{"formula": "ordered Hf0.5Ti0.5Si0.5Ge0.5Te4", "case": "sheet", "xc": "PBEsol0", "remark": "doubtful", "E_vac − E_CBM [eV]": 3.68}
{"formula": "beta-Si3N4", "sg": "P63/m", "case": "(0001) surface, 7.3 Å film", "xc": "DFT-LDA", "E_vac − E_CBM [eV]": 4.33, "measured": "Si3N4 (amorphous): electron affinity = 2.1 eV"}
{"formula": "α-PtO2", "sg": "P-3m1", "case": "sheet, 2 layers", "xc": "WC", "E_vac − E_CBM [eV]": 5.71}
{"formula": "Mo2WS6", "sg": "Cm, #8", "case": "sheet, 2-layer stack", "xc": "optB88-vdW", "remark": "doubtful", "E_vac − E_CBM [eV]": 4.24}
{"formula": "Sn2GeSe6", "sg": "C2/m", "case": "sheet, 2 layers", "xc": "SCAN", "E_vac − E_CBM [eV]": 5.56}
{"formula": "chalcostibite CuSbS2 (010)", "case": "9.6 Å slab", "xc": "DFT (PBE)", "E_vac − E_CBM [eV]": 4.31, "measured": "CuSbS2 (Pnma): electron affinity = 3.43 eV (XPS)"}
{"formula": "beta-ZrNCl", "case": "sheet, 1 layer thick", "xc": "vdW-DF-cx", "E_vac − E_CBM [eV]": 4.81}
{"formula": "ordered Cs0.5Rb0.5H (11-20)", "sg": "R-3m, #166", "case": "10.7 Å slab", "xc": "revTPSS", "E_vac − E_CBM [eV]": 0.66}
{"formula": "AlBN2", "case": "(11-20) film, t_film ≈ 9 Å, surface ∥ parent {110}_cubic", "xc": "DFT (PBEsol)", "E_vac − E_CBM [eV]": 2.67}
{"formula": "In2CS (11-20)", "sg": "R3m, #160", "case": "9.6 Å slab", "xc": "DFT (PBE)", "E_vac − E_CBM [eV]": 4.45}
{"formula": "ordered W0.5Mo0.5S2", "sg": "Cm, #8", "case": "sheet, 2-layer stack", "xc": "DFT-LDA", "remark": "doubtful", "E_vac − E_CBM [eV]": 4.42}
{"formula": "MgTe3 (100)", "sg": "P-421m, #113", "case": "15.5 Å slab", "xc": "RPBE", "remark": "doubtful: the cells may differ in a second way, such as a distortion that only some of them made, so their differences needn't come from the stated change", "E_vac − E_CBM [eV]": 4.41}
{"formula": "zinc-blende InP (110)", "sg": "F-43m, #216", "case": "8.4 Å slab", "xc": "DFT (PBEsol)", "E_vac − E_CBM [eV]": 4.17, "measured": "electron affinity = 4.4 eV ((110) face, derived from the photoelectric threshold)"}
{"formula": "ordered Hf0.5Zr0.5S2", "sg": "C2/m, #12", "case": "sheet, 2-layer stack", "xc": "PBE+D3(BJ)", "E_vac − E_CBM [eV]": 5.31}
{"formula": "Ge2BiSb3Te8", "sg": "Pm", "case": "sheet, 1 layer", "xc": "DFT-LDA", "remark": "doubtful", "E_vac − E_CBM [eV]": 4.85}
{"formula": "TiSiO4 (010)", "sg": "Cmmm, #65", "case": "15.7 Å slab", "xc": "DFT (PBEsol)", "E_vac − E_CBM [eV]": 6.67}